DFT results

- CaPbTi2O5S (Amm2): HSEsol (remark: doubtful: it includes the strain energy of another functional's geometry) energy of mixing from Pb2Ti2O5S and Ca2Ti2O5S in the Amm2 structure 16.74 meV/atom
- rock-salt ScN (Fm-3m), (110) surface, 12.8 Å film: PBE mean distance to the nearest neighbour 2.147 Å, distance between the film's outermost nuclei 10.95 Å, shortest distance between two atoms 2.101 Å
- 3C-SiC: PBEsol bulk modulus 221 GPa; vs experiment: bulk modulus 221 GPa (zinc-blende (B3, 3C), powder, 300 K, in situ synchrotron XRD)
- Cd2ZnSeTe2 (Imm2): PET-OMat-S (machine-learned potential) lowest optical phonon at the zone centre (negative if imaginary) 35.73 cm⁻¹